First-principles data

Task: estimate the HISS result for a (100)-oriented surface of tetragonal barium iron silicide BaFeSi3 (I4mm) (film thickness 6.4 Å) (remark: doubtful).
Answer: workfunction 3.31 eV

Task: estimate the HSE06 result for a (10-10)-oriented surface of trigonal KBiS2 (potassium bismuth sulfide) (P-3m1) (film thickness 7.0 Å).
Answer: calculated direct band gap 2.654 eV
Experiment gives bulk KBiS2 (alloy, Fm-3m) a band gap of 1.23 eV (diffuse reflectance).

Q: What does HSE06 give for a nanosheet of In2GaTeSe2 (remark: doubtful)?
A: The ionization energy is 5.97 eV.

Task: estimate the BLYP result for monoclinic Pb4SeTe3 (Pm).
Answer: calculated maximum bandgap in the neighbourhood of the Fermi energy 0.365 eV and calculated energy separation between the highest filled and lowest empty states 0.365 eV

Task: estimate the HISS result for monoclinic Sn3PtS5Te3 (Cm).
Answer: D(E) averaged from about 0.4 eV below to about 0.4 eV above EF 0.081 states/eV per atom

Q: What does HSE06 give for a (110)-oriented surface of tetragonal intermetallic Fe4IrAl5 (P4/mmm) (film thickness 6.1 Å) (remark: doubtful: it includes the strain energy of another functional's geometry)?
A: The surface energy γ is 1.28 J/m^2.

Task: estimate the HSE06 result for a (100)-oriented surface of tetragonal barium palladium phosphide BaPdP (I4_1md) (film thickness 8.7 Å).
Answer: D(E) averaged from about 0.2 eV below to about 0.2 eV above EF 0.538 states/eV per atom

Task: estimate the SOGGA result for an Al_Ge center in trigonal hafnium titanium germanide HfTi9Ge6 (P312) (1-in-12 replacement).
Answer: D(E) averaged from about 0.4 eV below to about 0.4 eV above EF 0.761 states/eV per atom

Task: estimate the PBEsol result for an Ir_Fe center (site 1 of 2) in orthorhombic FeSi2 (iron disilicide) (Cmce) (1-in-8 replacement).
Answer: substitutional energy 0.44 eV

Task: estimate the PBEsol result for a (100)-oriented surface of tetragonal intermetallic Ta4W (I4/m) (film thickness 3.6 Å).
Answer: workfunction 4.14 eV

Task: estimate the r2SCAN result for the (100) surface of CsAgCdTe2 (I-4m2) (6.8 Å film).
Answer: calculated band-gap energy 0.46 eV

Q: What does MS0 give for a Cd_Sn center in A15 Ta3Sn (1-in-8 replacement)?
A: The D(E) averaged from about 0.4 eV below to about 0.4 eV above EF is 1.018 states/eV per atom.

Task: estimate the MS0 result for a Vac_Sr^× center (23-fold site) in trigonal Sr3VSi2O8 (P-3m1) (42-site supercell) (remark: doubtful: the cell's symmetry or starting geometry may have kept it from a lower structure).
Answer: maximum atom-resolved spin moment 2.128 Bohr magnetons

Task: estimate the r2SCAN result for the (101) surface of V5Cr4Zn (P4/mmm) (5.7 Å film).
Answer: mean NN distance 2.339 Å, slab thickness between the outermost nuclei 4.913 Å and minimum atomic pair distance r_min 2.229 Å

Task: estimate the PET-OMat-S (machine-learned potential) result for the (100) surface of Pb3Sn2S4Se (I4mm) (6.2 Å film).
Answer: surface energy γ 0.40 J/m^2

Task: estimate the HSE06+D3(BJ) result for a V_H^× center (site 1 of 2) in trigonal Y2H2BrI3 (P3m1) (32-site supercell).
Answer: calculated maximum bandgap in the neighbourhood of the Fermi energy 1.918 eV, calculated energy separation between the highest filled and lowest empty states 1.040 eV, net spin magnetisation per cell 1 Bohr magnetons and maximum atom-resolved spin moment 0.168 Bohr magnetons

Task: estimate the HSE12s+SOC result for tetragonal GaAs (gallium(III) arsenide) (P4_2/mnm).
Answer: calculated band-gap energy 1.22 eV
Measurements on GaAs (phase not stated) find a band gap of 1.42 eV (crystalline material).

Q: What does r2SCAN+D3(BJ) give for a nanosheet of monoclinic SnGeBi4Se8 (Cm) (2-layer slab)?
A: The mean NN distance is 2.817 Å, the out-of-plane distance between the outermost atoms is 24.32 Å and the average spacing between adjacent layers is 13.55 Å.

Task: estimate the HSE06 result for a (110)-oriented surface of cubic intermetallic NbNiSn (F-43m) (film thickness 6.3 Å).
Answer: calculated band-gap energy 0.00 eV

Q: What does PBEsol give for a (001)-oriented surface of cubic MnTiF6 (manganese(II) hexafluorotitanate) (Fm-3m) (film thickness 7.9 Å)?
A: The surface energy γ is 0.22 J/m^2.

Task: estimate the LDA result for a V_Cl^× center in a sheet of AgBrCl (36-site supercell).
Answer: D(E) averaged from about 0.4 eV below to about 0.4 eV above EF 0.786 states/eV per atom

Q: What does WC give for the (110) surface of TiMnRuAl (F-43m) (6.3 Å film) (remark: doubtful: it includes the strain energy of another functional's geometry)?
A: The surface energy γ is 2.49 J/m^2.

Task: estimate the HSE12s result for a (100)-oriented surface of tetragonal intermetallic Nb3Al2 (P4/mbm) (film thickness 7.0 Å).
Answer: calculated band-gap energy 0.00 eV

Q: What does PBEsol give for the (010) surface of TaMn2B4 (Immm) (4.7 Å film)?
A: The D(E) averaged from about 0.2 eV below to about 0.2 eV above EF is 0.522 states/eV per atom, the spin polarization around the Fermi energy is -16.79 % and the maximum atom-resolved spin moment is 2.347 Bohr magnetons.